Simulation summary

[TM] BaSn2Te3 (P-3m1): CBM effective mass = 0.19 m_e
[PET-MAD-S 1.6 (machine-learned potential)] Pb5SnS5Se (P3m1), +3.6% biaxial strain in the (0001) plane: strain energy per atom = 15.01 meV per atom, direction-averaged in-plane stress σ_ip (positive for tension) = 2.528 GPa
[PET-OMat-S (machine-learned potential)] Hf2IrNi3 (R-3m): bulk elastic modulus = 201 GPa
[PET-OMat-S (machine-learned potential)] ordered Mg0.25Cd0.25Zn0.5S (I-4): formation energy = -0.92 eV per atom
[LC-ωPBE] CuFr5O2Po (P4/mmm): computed E_g (direct) = 6.056 eV
[N12] MgBi2O6 (P42/mnm), +2% uniaxial strain along [001]: cell volume per atom = 12.7 A^3/atom
[SevenNet-0 (machine-learned potential)] CdCu2STe3Ti (Cm): cell volume per atom = 27.3 A^3/atom
[DFT-HSE06] TiNbO4 (I-4m2), +1% uniaxial strain along [001]: computed E_g = 0.00 eV
[DFT-HSE06] ordered Ba2In0.5Ga2.5Si (Imm2): computed E_g = 0.00 eV
[PET-OMAD-S (machine-learned potential)] Nb2Ta2V (C2/m): bulk elastic modulus = 160 GPa
[DFT-HSE06] ordered Sr0.5Ca0.5SnO3 (Imm2): computed E_g (direct) = 3.827 eV
[DFT-r2SCAN] ordered In0.8Al0.2As (I-4m2): harmonic mean of the directional hole effective masses = 0.086 m_e, arithmetic mean of the Voigt and Reuss shear moduli = 31.62 GPa, VRH-averaged elastic modulus E = 80.92 GPa, elastic stiffness coefficient c11 = 110.5 GPa, elastic stiffness coefficient c12 = 26.15 GPa
[HISS+SOC] Ag2LaSn2Sr (P-3m1), in the SrLaAg2Ge2 lattice: computed E_g = 0.00 eV
[DFT-r2SCAN] Cl6GeK2Zn (R3) (remark: without LO-TO splitting): highest-frequency Γ mode without LO–TO splitting = 347 1/cm
[Stillinger-Weber (force field)] cinnabar-type CdTe (P3121) (remark: without LO-TO splitting): highest-frequency Γ mode without LO–TO splitting = 142 1/cm; vs lab value: CdTe (F-43m): highest zone-centre phonon 141 cm⁻¹ (Raman scattering)
[HSE12] KO4Sr2Tl3 (Cm) (remark: doubtful: it includes the strain energy of another functional's geometry): mixing enthalpy with respect to R-3m SrTl2O2 and R-3m SrK2O2 = -74.98 meV per atom